DFT results

Within LDA, a slab cut parallel to the (010) plane of IrRhAl4 (film thickness ~7 Å, plane indexed on the ordered lattice) is found to have an average DOS within approximately ±0.2 eV of the Fermi level of 0.391 states/eV per atom. The C_N defect (site 3 of 4) in Ga2Al3N4P (R3m) (1 out of 12) was studied in optB88-vdW, where its average DOS within approximately ±0.4 eV of the Fermi level equals 0.048 states/eV per atom. Within MS-B86bl, the Ta_U defect in UAgCu4 (F-43m) (1 out of 4) (remark: not the ground state) is found to have an average DOS within approximately ±0.4 eV of the Fermi level of 0.943 states/eV per atom, a near-EF spin polarization of 58.91 %, a net spin magnetization integrated over the cell of 5.226 μ_B and a highest spin moment of any atom of 1.820 μ_B. The v_Zn⁰ defect in Zn2TiO4 (Fd-3m) (vs. pure elements, 28 atoms/cell) was studied in HSE06 (remark: doubtful: it includes the strain energy of another functional's geometry), where its E_f equals 7.3 eV. Within PBEsol, Nb3MoRu2 (P4/mmm) is found to have an average DOS within approximately ±0.4 eV of the Fermi level of 0.854 states/eV per atom. Within PBEsol, AuInSn (P6_3mc) is found to have an average DOS within approximately ±0.4 eV of the Fermi level of 0.396 states/eV per atom. Hf2S (P6_3/mmc) was studied in SG4, where its average DOS within approximately ±0.4 eV of the Fermi level equals 0.476 states/eV per atom. Within vdW-DF3-opt2, a (001) slab of RbCuTe3 (C2/c) (slab thickness = 15.4 Å) is found to have an average DOS within approximately ±0.2 eV of the Fermi level of 0.400 states/eV per atom. A slab cut parallel to the (110) plane of ScSbSe (ca. 11 Å thick, in the ordered crystal's own setting, outermost Sc sites occupied by Al) was studied in HSE06, where its average DOS within approximately ±0.2 eV of the Fermi level equals 0.394 states/eV per atom. The Cd_i⁰ defect in CsCd4P3 (P4/mmm) (32 atoms per supercell) was studied in r2SCAN, where its largest host-atom relaxation distance equals 0.341 Å. Fe6B2Si (Immm) was studied in HSE06, where its average DOS within approximately ±0.4 eV of the Fermi level equals 0.300 states/eV per atom, its near-EF spin polarization equals -30.73 % and its highest spin moment of any atom equals 2.932 μ_B. Within vdW-DF2, the v_Al⁰ defect (site 1 of 7) in Al7P4As3 (Cm) (42 atoms per supercell) (remark: doubtful: the moment doesn't fit the electron count, so bands are partly filled on this k-mesh) is found to have a net spin magnetization integrated over the cell of 2.898 μ_B and a highest spin moment of any atom of 0.262 μ_B. The Bi_Mg defect (4-fold site) in Mg2SiO4 (Cmc2_1) (1 out of 20) was studied in r2SCAN-L, where its theoretical largest energy gap near the Fermi level equals 2.491 eV and its theoretical HOMO-LUMO energy gap ΔEHL equals 1.434 eV. In experiments on undoped Mg2SiO4 (forsterite, Pnma), the band gap is 8.7 eV (300 K, normal-incidence specular reflectance). Within r2SCAN, the (11-20) surface of RuNiCu2 (R3m) (7.7 Å film) (remark: doubtful: the cells may be in different spin or electronic states, so their differences needn't come from the stated change) is found to have a work function Φ of 4.4 eV. Within optB86b-vdW, the Te_S defect (site 4 of 4) in weissbergite (TlSbS2) (P-1) (1 out of 16) (remark: doubtful: it includes the strain energy of another functional's geometry) is found to have an energy of substitution of 0.7 eV. Within r2SCAN+D3(BJ)+SOC, a neutral Ru vacancy in Nb2MoRu (Fm-3m) (32-atom cell, from the pure elements) is found to have an E_f of 3.4 eV. Within DD-r2SCANH, CuZn3InS5 (P1) is found to have a theoretical largest energy gap near the Fermi level of 2.544 eV and a theoretical HOMO-LUMO energy gap ΔEHL of 2.544 eV. A (10-10) slab of Sc4RhAu2Ag (R-3m) (slab thickness = 4.1 Å) was studied in r2SCAN+SOC, where its work function Φ equals 3.2 eV. Within HSE06, a (100) slab of LiBaBi (P4/nmm) (slab thickness = 10.0 Å) is found to have a conduction band minimum below the vacuum level of 2.3 eV. Within r2SCAN+D3(BJ)-ATM, the v_Au⁰ defect in Rb4AuICl2 (P2/m) (vs. pure elements, 32 atoms/cell) (remark: doubtful: it includes the strain energy of another functional's geometry) is found to have an E_f of 0.7 eV. Within HISS, the P_O defect (next to 1 Ga and 2 Ta) in wolframite-type GaTaO4 (P2/c) (1 out of 16) is found to have a theoretical largest energy gap near the Fermi level of 1.738 eV, a theoretical HOMO-LUMO energy gap ΔEHL of 1.553 eV, a net spin magnetization integrated over the cell of 1 μ_B and a highest spin moment of any atom of 0.193 μ_B. When undoped GaTaO4 (P2/c) is measured, the band gap is 4.61 eV (powder, diffuse reflectance). Within r2SCAN, Au7CdAg2 (C2/m) is found to have a cell volume per atom of 18 Å³/atom. Within r2SCAN, the v_Ga⁰ defect in Ba3Ga2Si2 (Immm) (vs. pure elements, 35 atoms/cell) is found to have an E_f of 1.9 eV. BaV2O6 (C2/m) was studied in PBEsol, where its E_form equals -2.6 eV/atom. Experimentally, BaV2O6 (C222) has a formation enthalpy of -2280 kJ/mol (298 K, thermochemical tables). Within MVS, SrMgIrGe2 (I-4m2) is found to have an average DOS within approximately ±0.4 eV of the Fermi level of 0.499 states/eV per atom. CaMgCu (P31m) was studied in SCAN+rVV10, where its average DOS within approximately ±0.4 eV of the Fermi level equals 0.572 states/eV per atom. A (010) slab of Rb2Pd3S4 (Fddd) (slab thickness = 8.0 Å) was studied in LDA, where its work function Φ equals 4.6 eV. Within HSE06, BaSrRh6Zn4 (P6/mmm) is found to have a bulk modulus B of 116 GPa. Within PBE0, CaWO4 (C2/c) is found to have a theoretical largest energy gap near the Fermi level of 6.460 eV and a theoretical HOMO-LUMO energy gap ΔEHL of 6.460 eV. Within PET-OMAD-S (machine-learned potential), the v_Si⁰ defect (site 3 of 4) in Ge5Si4C (Cm) (vs. pure elements, 30 atoms/cell) is found to have an E_f of 0.9 eV. Within HSE06, a (100) slab of YMnPdSi2 (I-4m2) (slab thickness = 4.0 Å) is found to have a net spin moment of 0.9 μB per atom. K3MnH5 (I4/mcm) was studied in r2SCAN (remark: not the ground state), where its unit cell dimension a equals 7.533 Å and its unit-cell parameter c equals 11.61 Å.